First-principles data

Task: estimate the DFT (PBE) result for ZrSn2 (space group Fddd, no. 70).
Answer: cell volume per atom 23.1 Å3/atom

Task: estimate the rVV10 result for In8WSSe6 (space group P3m1, no. 156) (at 1 GPa).
Answer: cell volume per atom 28.5 Å3/atom

Task: estimate the DFT (PBEsol) result for lepidocrocite (HFeO2) (space group Cmcm) (at 10 GPa) (remark: not the ground state; doubtful: it relaxed to a cell whose proportions differ from the given one's by over 8%).
Answer: cell volume per atom 7.2 Å3/atom
Experiment gives HFeO2 (Cmcm) at ambient pressure a volume of 9.26 Å³/atom (diffraction).

Q: What does r2SCAN meta-GGA give for WV2 (space group Fd-3m, no. 227)?
A: The cell volume per atom is 14.1 Å3/atom.